First-principles data

Formula; Space group; Theory; Bulk modulus [GPa]; lab value
Ti4N; No. 10; r²SCAN; 149; -
CdAlCl4; No. 2; r2SCAN+rVV10; 11; -
Y4Sb3Se; No. 65; r2SCAN+rVV10; 69; -
PrIrSb; No. 62; r²SCAN; 123; -
Sr4Zr4O11; Pm; r2SCAN+rVV10; 143; -
Hf2CS MAX phase; -; r²SCAN; 184; -
L12 Ni3Ge; Pm-3m; r²SCAN; 215; -
VCoB3; No. 63; r2SCAN+rVV10; 310; -
Rb2MnTe2; No. 72; r²SCAN; 17; -
HoSbTe3; No. 160; r2SCAN+D4; 29; -
ScMo; No. 129; r2SCAN+rVV10; 103; -
MnZr2N3; No. 12; r²SCAN; 221; -
LiPbInO4; P4322; r2SCAN+rVV10; 95; -
SrLaGa3; Cmcm; r2SCAN+rVV10; 50; -
Li2SiO3 (lithium metasilicate); No. 36; r2SCAN+rVV10; 86; -
LaGe3; No. 63; r2SCAN+rVV10; 74; -
RbPbBr3 (rubidium lead tribromide); No. 62; r2SCAN+rVV10; 20; -
D022 Pd3In; -; r²SCAN; 161; -
Cd2Pb2Sb3; No. 12; r2SCAN+rVV10; 41; -
Er2Te4O11; No. 15; r²SCAN; 65; -
Ca2LaSi4; Immm; r²SCAN; 69; -
α-Zr5Si4; -; PBEsol; 144; -
Li2Cu3Ga; No. 166; PBEsol; 83; -
olivine-type lithium nickel phosphate; -; r2SCAN+rVV10; 116; bulk modulus = 94 GPa (powder, synchrotron XRD in a diamond anvil cell to 39.7 GPa)